Calculated properties

According to DFT-PBE, B$_{4}$SbP$_{3}$ (P-43m) has a highest phonon frequency at q = 0 for the cell used in the calculation of 780.1 cm-1 and an energy of mixing ΔE$_{mix}$ (reference states: BP and BSb, both in space group F-43m) of 121.5 meV/atom. At the PET-OMAD-S (machine-learned potential) level, TaAl$_{4}$ intermetallic (C2/m) shows a highest phonon frequency at q = 0 for the cell used in the calculation of 355.2 cm-1. According to PET-MAD-S 1.6 (machine-learned potential), Si7C (P-43m) has a highest phonon frequency at q = 0 for the cell used in the calculation of 596.5 cm-1 and an alloy formation energy referenced to the Fd-3m phases of carbon and silicon of 164.4 meV/atom. At the SevenNet-0 (machine-learned potential) level, NaLaHf2O6 (Imm2) shows a highest phonon frequency at q = 0 for the cell used in the calculation of 776.5 cm-1. According to MACE-MPA-0 (machine-learned potential), titanium tantalum niobium oxide (Ti$_{2}$TaNbO$_{8}$) (C222) has a highest phonon frequency at q = 0 for the cell used in the calculation of 655.3 cm-1. In the lab, GaP (F-43m) shows a shear modulus of 56.5 GPa, a Young's modulus of 139 GPa (polycrystal, 298 K), a C11 of 140.5 GPa (cubic), a C12 of 62 GPa (cubic) and a C44 of 70.3 GPa (quoted from Yogurtcu et al. 1981). At the DFT (LDA) level, zinc-blende GaP (F-43m) shows a highest phonon frequency at q = 0 for the cell used in the calculation of 373.0 cm-1, a G$_{VRH}$ of 56.44 GPa, an E$_{Hill}$ of 140.1 GPa, a c$_{11}$ of 143.2 GPa, a c$_{12}$ of 63.66 GPa and a c$_{44}$ of 71.35 GPa. At the DFT-r2SCAN level, cobalt nickel titanium oxide (CoNiTi$_{2}$O$_{6}$) (R3) (remark: not the ground state) shows a highest phonon frequency at q = 0 for the cell used in the calculation of 688.7 cm-1, a largest atomic spin magnetic moment of 2.515 μB and an energy of mixing ΔE$_{mix}$ (reference states: NiTiO$_{3}$ and CoTiO$_{3}$, both in space group R-3) of 3.098 meV/atom. At the MACE-MPA-0 (machine-learned potential) level, ordered CdS$_{0.75}$Se$_{0.25}$ (Amm2) shows a highest phonon frequency at q = 0 for the cell used in the calculation of 266.8 cm-1.